DFT results

Crystal; Symmetry; Case; Theory; Remark; Calculated band gap [eV]; experiment
α-Fe2O3; R-3c; +2.25% shear strain between [11-20] and [0001]; MS-B86bl; -; 0.00; unstrained Fe2O3 (hematite, R-3c): band gap 2.2 eV
Cu5Ge; C2/m; -; vdW-DF2; -; 0.00; -
Ti3RuCoCu; I4/mmm; I4/mmm-ordered, unlike-pair fraction 100%; r²SCAN; -; 0.00; -
RbScTe2; P63/mmc; -; HSE; -; 1.66; -
Mn5Pt; Cmmm; +1.12% shear, axes [001] and [100]; HSE; -; 0.00; -
InScAl2N4; P3m1; -; HSE03; -; 2.47; -
ordered BaSn0.75Ge2.25; Cm; uniaxial strain ε = +1.6% along [001]; HSE03; -; 0.00; -
InAl11O17; P63/mmc; -; HSE; -; 4.77; -
CoAgBi6; R-3; fixed CoAgSn6 cell; HSE; -; 0.00; -
GaAlN2; Cm; -; HSE06@PBE; -; 4.28; -
FeNi5Al; P4/mmm; -; TM; not the ground state; 0.00; -
Hg2Zn3SSe4; R3m; -; HSE; -; 0.85; -
W2NbGe2; P4/mbm; -; AM05; -; 0.00; -
Ag2In2Te3Se; Pc; -; HSE; -; 1.12; -
SrPdO3; P63/mmc; fixed SrNiO3 cell; M11; -; 8.28; -
CaMoO4; P4/nbm; -; HSE; -; 4.54; CaMoO4 (I41/a): band gap 3.87 eV (powder, optical band gap)